Computed values

Formula, Symmetry, Case, Method, Result, measured
MnP-type nickel monosilicide, -, under uniaxial strain of +1% in the [100] direction, SevenNet-l3i5 (machine-learned potential), mean atomic volume 12.2 Å^3/atom, unstrained NiSi (Pnma): volume = 12.09 Å³/atom (diffraction)
orthorhombic LuTi2Al2Ga2, Imm2, -, WC, electronic DOS in a window of about ±0.4 eV centered on the Fermi energy 0.852 states/eV per atom, -